## calcium mercury zinc sulfide CaHgZnS3 in P3m1, No. 156
r2SCAN results
hole eff. mass (directional harmonic avg.): 0.535 m_e

## rhombohedral F3Fe in R-3c, No. 167
PBEsol+U results
remark: not the ground state
maximum local spin moment: 4.565 μ_B
measured: ordered moment = 4.45 μB (rhombohedral, for Fe, neutron diffraction)

## Bi2S2Se in Immm, No. 71
SCAN results
computed smallest direct gap: 0.945 eV

## calcium gallium tantalum oxide CaGaTaO5 in C2/c, No. 15
r2SCAN+D3(BJ) results
hole eff. mass (directional harmonic avg.): 2.369 m_e

## Sb2Se2Te in R3m, -1.2% uniaxial strain along [1-100]
SevenNet-l3i5+D3(BJ) (machine-learned potential) results
E_strain: 0.455 meV/atom
uniaxial stress (tension positive): -0.434 GPa

## platinum silver boride Pt2AgB in R3m, No. 160
PBEsol results
remark: without LO-TO splitting
highest-frequency Γ mode without LO–TO splitting: 483 cm-1

## calcium iron silicide CaFe2Si2 in I4/mmm, No. 139
r2SCAN results
cell parameter a: 3.852 angstrom
unit-cell edge length c: 10.51 angstrom
calculated density: 4.427 g/cm3
nearest-neighbor distance averaged over all atoms: 2.495 angstrom
shortest Fe–X distance (X in the first shell): 2.370 angstrom
maximum first-shell Fe–neighbour separation r_max: 2.370 angstrom
measured: a = 3.939 Å (powder X-ray diffraction)

## cubic spinel GeO4Zn2
SevenNet-l3i5 (machine-learned potential) results
average volume per atom: 10.8 A^3/atom
measured: GeO4Zn2 (R-3): volume = 13.41 Å³/atom (diffraction)

## Al7NP6 in I-4m2, No. 119
evGW0@r2SCAN results
computed smallest direct gap: 2.469 eV

## open-framework Si (Si24), under uniaxial strain of +1.6% in the [010] direction
SevenNet-l3i5 (machine-learned potential) results
E_strain: 2.120 meV/atom
uniaxial stress (tension positive): 1.937 GPa

## chalcopyrite As2MgSi in I-42d, No. 122, 2 GPa
HSE06 results
computed band-gap energy: 1.72 eV
measured: As2MgSi (I-42d) at ambient pressure: optical gap = 1.83 eV (at an unstated temperature)

## As4Hg2SiSn in I-4, No. 82, (001) in-plane biaxial strain of +2%
SG4 results
remark: without LO-TO splitting
highest-frequency Γ mode without LO–TO splitting: 359 cm-1

## CIn2OZr4 in P-3m1, No. 164
PBEsol results
elastic modulus C33: 221.8 GPa
elastic modulus C44: 79.10 GPa
polycrystalline Poisson's ratio ν (Hill average): 0.275
polycrystalline longitudinal elastic wave velocity v_l: 5.545 km s⁻¹
polycrystalline transverse sound velocity: 3.089 km s⁻¹
Debye temperature (elastic): 395.0 K

## hafnium scandium silicide HfScSi in Ima2, No. 46
BEEF-vdW results
average volume per atom: 19.2 A^3/atom

## gold aluminum iodide AuAlI4 in I-4, No. 82
HSE06 results
bulk modulus B_0: 6 GPa

## TaIrGe in F-43m, +2% biaxial strain in the (110) plane
HISS results
computed smallest direct gap: 2.572 eV

## In3S6Sb2Y in Cm, No. 8
MACE-MPA-0 (machine-learned potential) results
lowest ω_opt(Γ) (< 0 if imaginary): 26.13 cm-1

## aluminum telluride Al2Te5 in Cmc2_1, No. 36, (001) in-plane biaxial strain of -1%
HSE06+D3 results
lowest ω_opt(Γ) (< 0 if imaginary): 13.84 cm-1

## MgRb2STe2Zn in Cm, No. 8
PET-OMAD-S (machine-learned potential) results
bulk modulus B_0: 20 GPa

## CdCu2S2Se2Ti in Fmm2, No. 42
r2SCAN results
average volume per atom: 21.6 A^3/atom

## strontium gold silicide SrAuSi in P6_3/mmc, No. 194
r2SCAN+SOC results
heat of formation: -0.73 eV/atom

## rock salt CaSe
LDA results
polycrystalline Poisson's ratio ν (Hill average): 0.231
polycrystalline longitudinal elastic wave velocity v_l: 5.149 km s⁻¹
polycrystalline transverse sound velocity: 3.047 km s⁻¹
Debye temperature (elastic): 346.4 K

## Ga2InPd3Rh3Zn3 in Cmm2, No. 35, 2 GPa
MACE-MPA-0 (machine-learned potential) results
average volume per atom: 14.6 A^3/atom

## Al7AsP4Sb2 in P1, No. 1
r2SCAN results
heat of formation: -0.56 eV/atom

## silver gold chloride AgAuCl4 in C2/c, No. 15
HSE06+D3(BJ) results
average volume per atom: 24.1 A^3/atom
measured: volume = 24.88 Å³/atom (diffraction)

## Li2YScSe2S2 in P2/m
BLYP results
energy relative to the composition-weighted average of Li2YScSe4 and Li2YScS4 in their P2/m forms: 2.111 meV/atom

## intermetallic TaPd in P4/nmm, No. 129
PBEsol results
lowest ω_opt(Γ) (< 0 if imaginary): 133.6 cm-1

## Hg2S4Si in I-42m, No. 121
PBEsol results
conduction-band effective mass: 0.19 m_e

## smithsonite (ZnCO3) in R-3c
PBEsol results
computed band-gap energy: 3.66 eV

## MnP-type NiSi, under uniaxial strain of +2.25% in the [010] direction
r2SCAN results
cell parameter a: 5.051 angstrom
lattice constant b: 3.442 angstrom
unit-cell edge length c: 5.498 angstrom
calculated density: 6.031 g/cm3
nearest-neighbor distance averaged over all atoms: 2.264 angstrom
shortest Ni–X distance (X in the first shell): 2.264 angstrom
measured: NiSi (Pnma): a = 5.182, b = 3.334, c = 5.619 Å (powder X-ray diffraction, on the paper's own axes); unstrained NiSi (orthorhombic, Pnma): density = 5.92 g/cm³ (theoretical density)

## NaAlHfO4 in I-4, on the lattice of NaAlVO4
PBEsol results
remark: without LO-TO splitting
highest-frequency Γ mode without LO–TO splitting: 837 cm-1

## strontium cadmium oxide Sr2CdO3 in P-3m1, No. 164
DD-RSH-CAM results
computed band-gap energy: 4.58 eV